First-principles data

Formula  Space group  Case  Theory  Result  experiment
cubic BAs  F-43m  +1% biaxial strain in the (001) plane  PBE  energy relative to the unstrained cell 2.517 meV/atom; mean in-plane stress, positive in tension 2.884 GPa  -
PtTi<sub>3</sub>  Pm-3n  -  MEAM (force field)  volume 16 Å³ per atom  volume 15.91 Å³/atom (diffraction)
MgCdHgSe3  P3m1  -  r2SCAN  lattice constant a 4.312 Å; lattice constant c 10.51 Å; density 5.635 g/cm³; mean distance to the nearest neighbour 2.620 Å  -
NbHf<sub>3</sub>O<sub>8</sub>  P-4m2  +1% isotropic strain within the (001) plane  PBE  lattice constant a 3.632 Å; lattice constant c 10.39 Å; density 9.170 g/cm³; mean distance to the nearest neighbour 2.072 Å; shortest distance from Hf to its first shell of neighbours 2.078 Å; longest distance from Hf to its first shell of neighbours 2.078 Å  -